Calculated properties

With MACE-MPA-0 (machine-learned potential), we obtain for BiNaK2 (No. 194) (biaxial ε_∥ = -3%, (0001) plane) (remark: without LO-TO splitting) a highest zone-center phonon of 152 cm⁻¹. With MACE-MPA-0 (machine-learned potential), we obtain for RhLaP (No. 109) (under uniaxial strain of -2.4% in the [110] direction, other dimensions fixed) (remark: without LO-TO splitting) a highest zone-center phonon of 278 cm⁻¹. With r²SCAN, we obtain for La5Ag (P4/mmm) (remark: without LO-TO splitting) a highest zone-center phonon of 96 cm⁻¹. Calculations on TaAg3Se4 (No. 215) with r²SCAN (remark: without LO-TO splitting) yield a highest zone-center phonon of 251 cm⁻¹. Calculations on MoLiNa2F6 (No. 225) with PET-OMat-S (machine-learned potential) (remark: without LO-TO splitting) yield a highest zone-center phonon of 553 cm⁻¹. Calculations on Pd2LiH (No. 227) with GGA-PBEsol (remark: without LO-TO splitting) yield a highest zone-center phonon of 1463 cm⁻¹. Calculations on PdPtRu2 (No. 123) with r²SCAN (remark: without LO-TO splitting) yield a highest zone-center phonon of 208 cm⁻¹. With GGA-PBEsol, we obtain for Ag2SrSe2 (No. 164) (remark: without LO-TO splitting) a highest zone-center phonon of 167 cm⁻¹. Calculations on In2GaBBi2Sb2 (No. 25) with r²SCAN (remark: without LO-TO splitting) yield a highest zone-center phonon of 475 cm⁻¹. Calculations on Al4Ga3InLa2 (No. 38) (-1.6% axial strain in the [001] direction) with GGA-PBEsol (remark: without LO-TO splitting) yield a highest zone-center phonon of 296 cm⁻¹. With EAM (force field), we obtain for Al4CuMg (No. 12) (remark: without LO-TO splitting) a highest zone-center phonon of 347 cm⁻¹. With rVV10, we obtain for TiPtS2Se2 (C2/m) (remark: without LO-TO splitting) a highest zone-center phonon of 309 cm⁻¹. Calculations on Cu2SrBaS2F2 (No. 99) ([110]–[001] shear strain: +2.4%) with r2SCAN+D4 (remark: without LO-TO splitting) yield a highest zone-center phonon of 315 cm⁻¹. With HSE06, we obtain for pyrochlore Sc2Si2O7 (remark: without LO-TO splitting) a highest zone-center phonon of 889 cm⁻¹. With LDA, we obtain for LaH2I (No. 166) (remark: without LO-TO splitting) a highest zone-center phonon of 1069 cm⁻¹. In experiments on unstrained AgInO2 (3-layer polytype, R-3m), the highest zone-centre phonon is 614 cm⁻¹ (powder, Raman). With SOGGA, we obtain for delafossite AgInO2 (R-3m) (+1% uniaxial strain along [11-20]) (remark: without LO-TO splitting) a highest zone-center phonon of 602 cm⁻¹.